We ran GGA-PBE on L21 Co$_{2}$GaV and found that its unit-cell parameter a is 5.764 angstrom. Measurements on it find a = 5.786 Å (298 K). When epsilon-FeSi is calculated with BLYP, the unit-cell parameter a is 4.520 angstrom. In experiments on it, a = 4.495 Å (cubic B20, X-ray diffraction). We ran vdW-DF-cx on γ-N$_{4}$Si$_{3}$ and found that its unit-cell parameter a is 7.764 angstrom. Experimentally, it has a = 7.738 Å (spinel-type high-pressure modification). We ran rev-vdW-DF2 on CNb$_{2}$Sn MAX phase and found that its C33 is 261 GPa, its C44 is 105 GPa and its C66 is 79.7 GPa. When YNiSi3 (Cmmm) is calculated with DFT-LDA, the unit-cell parameter a is 3.871 angstrom, the lattice parameter b is 20.706 angstrom and the c is 3.889 angstrom. When it is measured, a = 3.93, b = 21.021, c = 3.96 Å (single crystal, single-crystal X-ray diffraction, on the paper's own axes). When ClF$_{6}$Na$_{3}$Sn$_{2}$ (R$\bar{3}$c, No. 167) (at the r2SCAN geometry) is calculated with LC-ωPBE, the theoretical direct gap E$_{g}$^dir is 9.43 eV. When B2 CoTi (at the r2SCAN geometry) is calculated with RPA (remark: from hcp Ti and ferromagnetic hcp Co), the E$_{f}$ is -0.3 eV/atom. As measured, CoTi (Pm-3m) has a formation enthalpy of -82.6 kJ/mol (298 K, direct synthesis calorimetry). When rock-salt SmTe (Fm-3m) (4f electrons in the valence, on the r2SCAN+U structure) is calculated with r²SCAN0, the theoretical direct gap E$_{g}$^dir is 1.97 eV. Experiment gives it a band gap of 0.63 eV. When tetragonal Pt$_{2}$Si is calculated with r²SCAN, the cohesion energy is 6.09 eV/atom. When BaOSZn (Cmcm, No. 63) is calculated with PBE0, the E$_{f}$ is -2.0 eV/atom. We ran HSE on NaCl-type BrNa and found that its E$_{f}$ is -1.7 eV/atom. In experiments on BrNa (Fm-3m), the formation enthalpy is -361.95 kJ/mol (298 K). When Bi$_{6}$Cu$_{3}$IS$_{10}$ (Pnma, No. 62) is calculated with r²SCAN+D3, the theoretical band gap is 0.8 eV.